Simulation summary

crystal  symmetry  system  theory  remark  electronic permittivity  lab value
alpha-bismuth tantalate  -  structure relaxed with r2SCAN+D4  r2SCAN  -  5.38  -
chalcopyrite silver indium telluride  -  structure from r2SCAN with the rVV10 vdW correction  r2SCAN+rVV10 with independent particles and r2SCAN+rVV10's gap  -  10.2  electronic permittivity 11.9 (298 K)
α-germanium monosulfide  -  -  LDA  -  17.5  electronic permittivity 14.8 (along c)
tetragonal KN3  I4/mcm  -  r2SCAN0  -  2.41  electronic permittivity 2.3
strontium gallate  P2_1/c  -  B3LYP  -  3.02  -
Ruddlesden-Popper strontium orthotitanate  I4/mmm  -  LDA  -  5.04  electronic permittivity 4.5 (powder, infrared reflectivity fit)
langasite-type STGS  -  -  LDA  -  3.50  -
neodymium aluminate perovskite  R-3c  -  r2SCANh  -  4.08  -
xenotime terbium phosphate  -  -  B3LYP  -  3.00  -
Sr2CuO2Br2  I4/mmm  structure from r2SCAN with the rVV10 vdW correction  HSE06  on the structure from r²SCAN+rVV10  3.97  -
MgTe2O5  Pbcn  -  r2SCAN0  -  3.73  -
wurtzite indium nitride  -  -  HSE06  -  7.20  electronic permittivity 8.4
calcite calcium carbonate  -  -  PBE0  -  2.52  electronic permittivity 2.683 (calcite, in the basal plane, extrapolated from visible refractive index, refractive index dispersion)
rock-salt AgBr  Fm-3m  on the r2SCAN+D4 structure  r2SCAN  -  5.29  electronic permittivity 4.6 (from n squared)
calcium pyrotantalate  C2  -  r2SCAN+D3  -  4.30  -
zinc-blende InP  F-43m  -  revPBE+D3  -  10.6  electronic permittivity 9.61 (zincblende, from oscillator fit, infrared reflectance)